DFT results

Compound  Symmetry  System  Theory  Calculated band gap [eV]  expt.
La3Zn2Si  Cmmm  -  HSE06  0.00  -
Hf2Ti2In  Immm, #71  -  HSE06  0.00  -
ordered Ga0.8Al0.2P0.2As0.8  R3m, #160  -1.5% biaxial strain in the (0001) plane  HSE06  1.71  -
BiTe  Fm-3m  -  WC  0.00  -
Na2Ag2TiS4  C222, #21  -  vdW-DF3-opt1  1.19  -
Ti3Ir2NiZnAl2  Amm2, #38  -  HSE06  0.00  -
Sr3Al2O6 (tristrontium aluminate)  I4/mmm, #139  at 6 GPa  PBEsol0  4.51  Sr3Al2O6 (Pa-3) at ambient pressure: band gap 6.3 eV
LiAlO2  I41/amd  -  evGW0@r2SCAN  9.57  -
MgIr4Zn2Ga  P4/mmm  -  BLYP  0.00  -
CsRbHg2Bi2  P4mm  -  HISS+SOC  0.00  -
MgSbO2F  P21/m  -2% uniaxial strain along [001]  BEEF-vdW  3.72  -
ScYN2  P2/m, #10  -  HSE06  1.01  -
YBrCl2  P1, #1  -  r2SCAN0  6.40  -
TaPdTe3S  Cm  on the lattice of PtPdTe3S  rVV10  0.00  -
rocksalt hafnium(III) nitride  Fm-3m, #225  +1.6% uniaxial strain along [111]  PBEsol  0.00  unstrained HfN (Fm-3m): band gap 0 eV (a metal, no gap)
HfSnS3Te  P3m1, #156  -  HSE06  0.00  -
LiAlSnS4  I-4, #82  -  HSE06  3.66  -
kesterite copper cadmium germanium selenide  I-4, #82  -  GW (G₀W₀@r2SCAN)  0.35  Cu2CdGeSe4 (I-42m): band gap 1.14 eV (powder, external quantum efficiency edge)
Na2Li2ZrO4  C2/m, #12  -  HSE06  5.10  -
LuTaN2  P6_3/mmc, #194  -  LDA (VWN)  0.00  -
Cu3PSSe3  Cm, #8  -  GW (G₀W₀@HSE06)  1.05  -
Sc3Hf2ZrRu6  Immm, #71  -  r2SCAN  0.00  -
CaLaAsSe  R3m  -  TASK  1.75  -
LiLa2CuO2S2  P-4m2, #115  -1.6% biaxial strain in the (100) plane  GW (G₀W₀@HSE06)  3.47  -
ZnIn2SiN4  I-42m  -  HSE06  2.12  -
NaAuF4 (sodium tetrafluoroaurate(III))  I4/mcm, #140  -  r2SCAN  2.59  -
MnGa  Cmcm  -  vdW-DF-cx  0.00  -
ScNi4In  F-43m  -  HSE06  0.00  -
CuAuAg4  C2/m, #12  -  r2SCAN+SOC  0.00  -
WHf2S5Te  P3m1, #156  -  sX-LDA  0.00  -
InAlTe3  Cmc2_1, #36  -  r2SCAN  0.89  -
ordered In1.5Ga1.5As2Bi  P3m1, #156  -  vdW-DF-cx  0.00  -